monoclinic Cd3In2O8Sn [Cm, monoclinic]; MACE-MPA-0 (machine-learned potential); elastic-constant Debye temperature TD: 298.1 K
PdTa2S3Se3, sheet; DFT (PBE); D(E) averaged from about 0.4 eV below to about 0.4 eV above EF: 0.176 states/eV per atom
cubic Laves phase Al2Ce, neutral Al-on-Ce antisite (Al(Ce)), 24-atom cell, Al-rich; PET-OMat-S (machine-learned potential); formation energy E_f: 0.15 eV
Ga8S4Se3Te, two-dimensional (2D) nanosheet; DFT (LDA); E_form: -0.56 eV/atom
trigonal Al2Ga [P-3m1, trigonal], substitutional B on the Ga site (B(Ga)), 1 in 9; rev-vdW-DF2 (remark: doubtful: it includes the strain energy of another functional's geometry); substitution energy E_sub: 1.90 eV
Nb2C, (100) film, about 11 Å thick, with Zr for the outermost Nb; DFT (PBEsol); D(E) averaged from about 0.2 eV below to about 0.2 eV above EF: 0.825 states/eV per atom
SnGeO4 [Cmmm], (100) surface, 9.7 Å film; DFT (PBE); E_vac − E_VBM: 7.73 eV
Al2In2AsSb3 [Amm2]; DFT (LDA); bulk elastic modulus: 54 GPa
rhombohedral Bi [R-3m]; DFT (PBE); atomic volume: 36.7 Å3/atom [lab value: volume = 34.99 Å³/atom (4 K, diffraction)]
tetragonal ordered Si0.5Ge0.5C [P4/mmm, tetragonal]; DFT (PBE); lattice constant a: 2.996 Å; c lattice constant: 4.233 Å; density: 5.450 g/cc; mean nearest-neighbour (NN) spacing: 2.117 Å; closest atom–atom distance: 2.117 Å
Bi3Se4 [R-3m], As substituting for Bi (site 1 of 2), 1 in 12; PBE+D3(BJ); D(E) averaged from about 0.4 eV below to about 0.4 eV above EF: 0.337 states/eV per atom
monoclinic O9Pb3Ti2Zr [Pm, monoclinic], neutral Pb vacancy (V(Pb)) (8-fold site), 30-atom cell, from the pure elements; DFT (r2SCAN) (remark: doubtful); formation energy E_f: 4.07 eV
trigonal HfNbS4 [P-3m1, trigonal], neutral Hf vacancy (V(Hf)), 24-atom cell, from the pure elements; PBE+D3(BJ); formation energy E_f: 8.46 eV
tetragonal MgO [P42/mnm, tetragonal]; DFT (PBE); ⟨ε∞⟩: 2.913 [lab value: MgO (NaCl type, Fm-3m): electronic permittivity = 2.95 (infrared reflectivity oscillator fit)]
wurtzite InN, (11-20) facet, 3.5 Å film; hybrid DFT (HSE06); calculated bandgap: 1.97 eV [lab value: bulk InN (P63mc): band gap = 0.7 eV (approximate)]
monoclinic ordered W0.5Mo0.5S2 [C2/m, monoclinic], two-dimensional (2D) nanosheet, 2 layers; PBE+D3(BJ); E_vac − E_VBM: 5.34 eV
Ni [Fm-3m]; DFT (LDA); total density of states (TDOS) at EF: 1.808 states/eV per atom; mean Fermi speed: 2.784 10⁵ m/s; spin polarization ratio near the Fermi energy: -81.01 %; largest single-site spin moment (m_max): 0.651 μ_B [lab value: ordered moment = 0.6 μB (for Ni, reduced to saturation at 0 K)]
tetragonal C2TiV [P4/mmm, tetragonal]; DFT (PBE); D(E) averaged from about 0.2 eV below to about 0.2 eV above EF: 0.418 states/eV per atom; mean Fermi speed: 4.389 10⁵ m/s
AgPb [Pm-3m], (110) surface, 15.5 Å film; DFT (PBEsol); work function Φ: 4.10 eV
rhombohedral CoFe [R-3m, rhombohedral], (11-20) facet, 7.6 Å film; DFT (PBE); work function Φ: 4.07 eV
Pb2SSe [Pmmn], As substituting for Se, 1 in 8; DFT (PBEsol); calculated highest occupied to lowest unoccupied eigenvalue gap: 0.000 eV
tetragonal HfN3NbTi [I4mm, tetragonal], (110) facet, 4.4 Å film; MACE-MPA-0 (machine-learned potential); specific surface energy: 1.32 J/m2
Ga4AlP5 [Imm2]; PBE+D3; atomic volume: 20.9 Å3/atom
CdBrI [P3m1], sheet, 4 layers; r2SCAN+rVV10 (remark: doubtful); E_vac − E_VBM: 6.82 eV